## CaCuBN (No. 129)
r²SCAN results
volume: 12.3 Å³ per atom

## tetradymite Bi2Te2S
r2SCAN+rVV10 results
calculated band gap: 0.56 eV
experiment: band gap = 0.22 eV (polycrystal, from the Seebeck coefficient against temperature)

## K3HCl2 (No. 164), -1.5% uniaxial strain along [11-20]
M05 results
calculated band gap: 5.61 eV

## LaNiGe (I41md)
GGA-PBEsol results
bulk modulus: 98 GPa

## HfTiN2S (No. 107)
GGA-PBEsol results
remark: doubtful: two programs disagree under PBEsol
mean electronic relative permittivity: 9.770
long-wavelength refractive index (mean over directions): 3.126

## SrV2PdO8 (No. 147)
r2SCAN+D3(BJ) results
volume: 13.1 Å³ per atom

## ScGaCO (No. 186)
r²SCAN results
mean electron mass: 0.88 electron masses

## BaAuIn (No. 187)
r2SCAN+rVV10 results
volume: 30.6 Å³ per atom

## MgTiF6 (magnesium hexafluorotitanate) (No. 225)
AM05 results
shear modulus (Hill average): 40.59 GPa
Young's modulus (Hill average): 104.0 GPa
elastic constant C11: 193.0 GPa
elastic constant C12: 22.52 GPa
elastic constant C44: 23.44 GPa

## LaPdIn2 (No. 63)
r²SCAN results
energy of formation: -0.77 eV per atom

## Ga2SbTe4 (I4/m)
GAM results
calculated band gap: 0.00 eV

## PbZn4SSe4 (R3m)
GGA-PBEsol results
hole mass (harmonic mean over directions): 0.402 m_e

## K2Ca2BiAs (No. 99)
GGA-PBEsol results
lowest optical phonon at the zone centre (negative if imaginary): 43.94 cm⁻¹

## Ba2SeH2 (No. 164)
r2SCAN+D4 results
volume: 27.1 Å³ per atom

## CaYPt2 (No. 123), +0.75% uniaxial strain along [001]
HSE results
density of states within about 0.2 eV of the Fermi level: 0.419 states/eV per atom
energy relative to the unstrained cell: 0.159 meV/atom
uniaxial stress, positive in tension: 0.709 GPa

## Li3NbO4 (I4/mmm), -1.5% biaxial strain in the (110) plane
r²SCAN results
lattice constant a: 4.090 Å
lattice constant c: 8.327 Å
density: 4.238 g/cm³
mean distance to the nearest neighbour: 1.996 Å
shortest distance from O to its first shell of neighbours: 1.908 Å
longest distance from O to its first shell of neighbours: 2.255 Å